rutile VO2 in P42/mnm, at 10 GPa by HSE12s -> volume 9.3 Å³/atom [observed: VO2 (P42/mnm) at ambient pressure: volume = 9.77 Å³/atom (diffraction)]